Within r²SCAN+rVV10, a Zn_Co center in CoSi4 (cobalt silicide) [I4/mmm, no. 139] (1 in 5) is found to have a density of states within about 0.4 eV of the Fermi energy of 0.334 states/eV per atom.
Within PBEsol, Pb3Sn2SeTe4 [Imm2] is found to have a cell volume per atom of 31 Å³ per atom.
Within SOGGA, In3Ga2As3Sb2 (100) [Imm2, no. 44] (4.3 Å film) is found to have a CBM depth below vacuum of 4.1 eV.
Within r2SCAN, BaVAs2O8 (100) [C2/m, no. 12] (4.1 Å film) is found to have a magnetic moment of 0.1 μB/atom.
Sc2TiSnN (scandium titanium tin nitride) [P4/mmm, no. 123] was studied in HSE06, where its bulk modulus B_0 equals 128 GPa.
Within HSE06, YAgSe2 (yttrium silver selenide) [P-3m1, no. 164] is found to have a ΔH_f of -1.4 eV per atom.
Within PET-MAD-S 1.6 (machine-learned potential), a neutral Y_In center (next to 6 Rh) in Y-Rh-Pd-In compound Y2Rh3PdIn2 [P3m1, no. 156] (32-atom cell, from the pure elements) is found to have an E_f of -0.4 eV.
Within MACE-MPA-0 (machine-learned potential), Pb4CdTe5 (lead cadmium telluride) [C2/m, no. 12] is found to have a shear modulus (VRH average) of 15.07 GPa, a Young's modulus (Voigt–Reuss–Hill average) of 40.12 GPa, an elastic stiffness coefficient c11 of 56.52 GPa, an elastic stiffness coefficient c12 of 32.34 GPa, an elastic stiffness coefficient c13 of 30.18 GPa and an elastic stiffness coefficient c33 of 58.47 GPa.
Within LDA, the (110) surface plane of TlPbBr3 (thallium lead bromide) [Cmcm, no. 63] (12.4 Å film) (remark: doubtful: it includes the strain energy of another functional's geometry) is found to have a γ_surf of 0.2 J/m2.
Within PBEsol+DMFT, the (010) surface plane of Y3CoTe (yttrium cobalt telluride) [P21/m, no. 11] (5.8 Å film) is found to have a largest paramagnetic-state d-shell local moment at long times of 0.106 Bohr magnetons, a max. d-shell μ_inst of 1.417 Bohr magnetons and a QP mass enhancement of 1.062.
Within HSE06, a neutral v_Br center (next to 8 Br, 2 La, 1 Na and 1 Sr) in NaSrLaBr6 (sodium strontium lanthanum bromide) [P3, no. 143] (27-atom cell) is found to have a calculated ε(lowest unoccupied) − ε(highest occupied) of 1.225 eV, a total spin moment per cell of 1 Bohr magnetons and a largest local spin magnetic moment μ_spin of 0.202 Bohr magnetons.
A Pb_Al center in chalcopyrite CuAlS2 (1 in 8) was studied in SCAN (remark: doubtful: it includes the strain energy of another functional's geometry), where its ΔE_sub equals 3.5 eV.
Within PBEsol, the Ta-Ni compound Ta2Ni5 [Ibam, no. 72] is found to have a density of states within about 0.4 eV of the Fermi energy of 0.840 states/eV per atom.
Within r2SCAN, the (11-20) surface plane of YZrB4 (yttrium zirconium boride) [P6/mmm, no. 191] (4.8 Å film) is found to have a density of states within about 0.2 eV of the Fermi energy of 0.271 states/eV per atom.
MgPb3TeS2Se [P1, no. 1] was studied in PBEsol, where its cell volume per atom equals 26 Å³ per atom.
A neutral v_Zr center in Zr2MoSi2 (zirconium molybdenum silicide) [P4/mbm, no. 127] (30-atom cell) was studied in PBEsol, where its density of states within about 0.4 eV of the Fermi energy equals 0.496 states/eV per atom.
Ga substituting for Al in MgPt9Al2 [P4/mmm] (1 in 8) was studied in HSE06, where its density of states within about 0.4 eV of the Fermi energy equals 0.514 states/eV per atom.
A neutral v_Ge center in Zr2RuGe2 (zirconium ruthenium germanide) [P4/mbm, no. 127] (30-atom cell, from the pure elements) was studied in PET-MAD-S 1.6 (machine-learned potential), where its E_f equals 2.9 eV.
Within HSE06, a Pt_Si center in β-ZrSi (1 in 12) is found to have a density of states within about 0.4 eV of the Fermi energy of 0.351 states/eV per atom.
Within HSE03, a Mo_Ru center in CsCl-type VRu (1 in 16) is found to have a density of states within about 0.4 eV of the Fermi energy of 0.906 states/eV per atom.
Within r2SCAN, CuGa2AsS2 [I-4m2] is found to have a reflectance at 589 nm of 26.52 %, a n(589 nm) of 3.058, an extinction coefficient k at 589 nm of 0.423, a n(193 nm) of 2.364 and an extinction coefficient k at 193 nm of 2.584.
Within BLYP, the (110) surface plane of La3FeC3 (lanthanum iron carbide) [Cmcm, no. 63] (13.4 Å film) is found to have a magnetic moment of 0.1 μB/atom.
A (101)-cut slab of Sr2YCu3O6 (strontium yttrium copper oxide) (about 11 Å thick (on the ordered crystal's own axes), with Zn for the outermost Cu) was studied in PBEsol, where its density of states within about 0.2 eV of the Fermi energy equals 0.129 states/eV per atom.
GaAlS2Se [Cmc21, no. 36] was studied in rev-vdW-DF2, where its ΔH_f equals -0.8 eV per atom.
The (10-10) surface plane of La-Pd-Ga compound LaPd2Ga [P63/mmc, no. 194] (7.6 Å film) was studied in MACE-MPA-0 (machine-learned potential), where its γ_surf equals 1.2 J/m2.
A Sn_V center in 1T-VS2 [P-3m1, no. 164] (1 in 9) was studied in r²SCAN+D3(BJ), where its density of states within about 0.4 eV of the Fermi energy equals 0.382 states/eV per atom, its spin polarization near the Fermi level equals 69.32 % and its largest local spin magnetic moment μ_spin equals 1.535 Bohr magnetons.
A neutral v_Sn center (site 1 of 3) in Sn4Ge4SSe7 [Pm, no. 6] (32-atom cell) was studied in HSE06, where its calculated widest band gap in the vicinity of the Fermi level equals 0.888 eV and its calculated ε(lowest unoccupied) − ε(highest occupied) equals 0.000 eV.
The (110) surface of La3Ga2Ge4 [C2/m] (12.0 Å film) was studied in HISS, where its density of states within about 0.2 eV of the Fermi energy equals 0.285 states/eV per atom.
Within PBEsol+DMFT, the Sc-Ru-Pt compound Sc3RuPt2 [P4/mmm, no. 123] is found to have a largest paramagnetic-state d-shell local moment at long times of 0.018 Bohr magnetons, a max. d-shell μ_inst of 1.433 Bohr magnetons and a QP mass enhancement of 1.014.
A neutral v_As center (site 2 of 3) in GaAlBAs3 [Cm, no. 8] (36-atom cell) was studied in r2SCAN, where its total spin moment per cell equals 1 Bohr magnetons and its largest local spin magnetic moment μ_spin equals 0.274 Bohr magnetons.
CuCN2 [Cmcm, no. 63] was studied in PBEsol, where its cell volume per atom equals 11 Å³ per atom. Experiment gives CuCN2 (Cmcm) a volume of 10.86 Å³/atom (diffraction).
Within HISS, the Zr-Cu-Fe-Ni compound Zr8Cu2FeNi [P422, no. 89] is found to have a cell volume per atom of 19 Å³ per atom.